Simulation summary

ordered Sn$_{0.25}$Ge$_{0.75}$ [P$\bar{4}$m2]
functional: GFN1-xTB (tight binding)
minimum optical phonon frequency ω$_{min}$ at the Γ point (imaginary modes negative): 48.65 1/cm

SnSiC2 [P63mc], -1.6% biaxial strain in the (0001) plane
functional: GW (G0W0 from PBE)
theoretical bandgap: 1.6 eV

Co$_5$C$_8$ [F$\bar{4}$3m]
functional: optB88-vdW
largest on-site spin moment: 0.001 Bohr magnetons

hexagonal Na3Sb [P63/mmc], at 1 GPa
functional: TASK
theoretical lowest direct band-gap energy E$_{dir}$: 2.330 eV
experiment: Na3Sb (α, P63/mmc) at ambient pressure: band gap 1.1 eV

Cs$_3$Bi$_7$Se$_{12}$ [Cm], -1% uniaxial strain along [100]
functional: DFT (PBEsol)
volume per atom: 32 Å3/atom
experiment: unstrained Cs3Bi7Se12 (Cm): volume 33.29 Å³/atom (293 K, diffraction)

WC-type molybdenum mononitride [P$\bar{6}$m2]
functional: r2SCAN meta-GGA
average DOS within approximately ±0.2 eV of the Fermi level: 0.533 states/eV per atom
average electron speed at the Fermi level: 6.439 10⁵ m/s

MgZrOs2C4 [P4mm], +2% biaxial strain in the (110) plane
functional: DFT (PBE)
volume per atom: 13 Å3/atom

ordered Si$_{0.5}$Ge$_{0.5}$O$_2$ [Cmmm]
functional: DFT (PBE)
volume per atom: 9 Å3/atom

YMoSe$_3$ [P3m1], +1.5% uniaxial strain along [11-20]
functional: PBE+D3(BJ)
average lateral strain: -0.487 %

W2IrNi [Pmm2]
functional: DFT (PBE)
ρ$_{calc}$: 17.83 g/cm3
mean nearest-neighbour distance: 2.688 Å
unit-cell parameter a: 2.748 Å
b: 4.383 Å
c-axis lattice parameter: 4.783 Å
Ni-site bond length averaged over the 12 nearest neighbours: 2.724 Å

TaMoPt$_4$Si$_6$ [Pm], +1.6% uniaxial strain along [001], other dimensions held
functional: DFT (PBE)
mean nearest-neighbour distance: 2.470 Å
minimum first-shell distance around Ta: 2.597 Å
distance from tantalum to the furthest atom in its first coordination sphere: 3.004 Å

SnPtS$_4$ [P3m1]
functional: r²SCAN+D3(BJ)
E$_{form}$: -0.5 eV atom⁻¹

LaTi$_2$S$_4$I [P4/mmm]
functional: DFT (PBE)
average DOS within approximately ±0.2 eV of the Fermi level: 0.623 states/eV per atom
arithmetic mean of the Voigt and Reuss shear moduli: 27.14 GPa
isotropic Young's modulus in the Voigt–Reuss–Hill (VRH) scheme: 70.07 GPa
C11: 135.6 GPa
C12: 63.76 GPa
C13: 20.19 GPa

CoNi$_2$TeO$_6$ [R3]
functional: DFT (PBE)
E$_{form}$: -0.8 eV atom⁻¹

Sn3Si4C3Ge4 [R3m], at 2 GPa
functional: r²SCAN+rVV10
average DOS within approximately ±0.4 eV of the Fermi level: 0.260 states/eV per atom

MoPt [Pm$\bar{3}$m]
functional: r2SCAN meta-GGA
volume per atom: 16 Å3/atom